monoclinic lithium beryllium nitride LiBeN (P21/c) by DFT-HSE06 -> calculated band gap 3.96 eV
orthorhombic Al2O2BrCl (Amm2) by DFT-HSE06 -> calculated band gap 5.59 eV
monoclinic Ge3O4F4 (Pm) by r2SCAN+rVV10 -> calculated band gap 3.24 eV
orthorhombic rubidium uranium fluoride RbUF4 (Pnma) by DFT-r2SCAN -> calculated band gap 1.25 eV
vacancy-ordered double perovskite cesium palladium(IV) bromide by r2SCAN+rVV10 -> calculated band gap 0.75 eV [experimental value: band gap 1.58 eV (single crystal, diffuse reflectance)]
NiB2O4 (C2/c) by r2SCAN+rVV10 -> calculated band gap 2.90 eV
cubic rubidium tin oxide Rb2Sn2O3 (I213) by DD-r2SCANH with spin-orbit coupling -> calculated band gap 2.66 eV
cubic cesium sodium thallium fluoride Cs2NaTlF6 (Fm-3m) by an optimally tuned hybrid with spin-orbit coupling -> calculated band gap 7.98 eV
HgSe (P42/m) by DFT-HSE06 -> calculated band gap 0.30 eV [experimental value: HgSe (F-43m): band gap 0.0 eV (zero-gap material)]
tetragonal cadmium indium gallium telluride CdInGaTe4 (I-4) by DFT-HSE06 -> calculated band gap 1.80 eV
double perovskite Ba2LuNbO6 by DD-r2SCANH with spin-orbit coupling -> calculated band gap 5.41 eV
CsAgCl2 (Cmcm) by r2SCAN+rVV10 -> calculated band gap 2.80 eV [experimental value: optical gap 4.38 eV (powder, indirect, microcrystals grown with NaCl additive (Na/Ag = 0.5), Tauc plot)]
Sr2MgGe2O7 melilite by PBE0 -> calculated band gap 6.24 eV
cubic V-Ni-Be compound VNi2Be (Fm-3m) by DFT-r2SCAN -> calculated band gap 0.00 eV
tetragonal cesium rhodium gold arsenide CsRhAuAs (P4/nmm) by DFT-PBE -> calculated band gap 0.00 eV
Ba2SrUO6 (R-3) by DFT-HSE06 -> calculated band gap 4.21 eV
Mg3P2 (C2/m) by DFT-HSE06 -> calculated band gap 2.39 eV [experimental value: Mg3P2 (Ia-3): band gap 1.6 eV (approximate value)]
orthorhombic rubidium nickel antimonide Rb2NiSb2 (Cmcm) by DFT-HSE06 -> calculated band gap 1.20 eV
cubic RuTeSe (P213) by DFT-r2SCAN -> calculated band gap 0.57 eV
rhombohedral thallium lutetium selenide TlLuSe2 (R-3m) by TASK -> calculated band gap 2.14 eV
cubic Ni-In-Ga compound Ni3In3Ga4 (Im-3m) by DFT-r2SCAN -> calculated band gap 0.00 eV
rhombohedral Ra2PbTeO6 (R-3) by DFT-HSE06 -> calculated band gap 2.84 eV
monoclinic dilithium carbonate (Cm) by r2SCAN+rVV10 -> calculated band gap 5.82 eV [experimental value: Li2CO3 (C2/c): optical gap 7.5 eV (roughly, between 7.1 and 7.6 eV by the onset's assumed shape, at 295 K, by reflection electron energy loss spectroscopy)]
rhombohedral yttrium copper sulfide YCuS2 (R-3m) by DFT-HSE06 -> calculated band gap 2.24 eV
RbPaS3 (Pnma) by DFT-HSE06 -> calculated band gap 2.71 eV
hexagonal barium beryllium oxide BaBe3O4 (P-62c) by DFT-r2SCAN -> calculated band gap 4.79 eV
hexagonal K3TeBr2 (P-62m) by DFT-PBE -> calculated band gap 0.88 eV
tetragonal terbium magnesium germanide Tb2MgGe2 (P4/mbm) by DFT-PBE (remark: 4f levels left out) -> calculated band gap 0.00 eV
orthorhombic LiYSiO4 (Fdd2) by DFT-r2SCAN -> calculated band gap 5.12 eV
RbCdZrF7 (Cmcm) by PBE0 -> calculated band gap 8.23 eV
trigonal barium mercury tantalum oxide Ba3HgTa2O9 (P-3m1) by r2SCANh -> calculated band gap 4.52 eV
tetragonal scandium niobium antimonide ScNbSb (I4/mmm) by DFT-r2SCAN -> calculated band gap 0.00 eV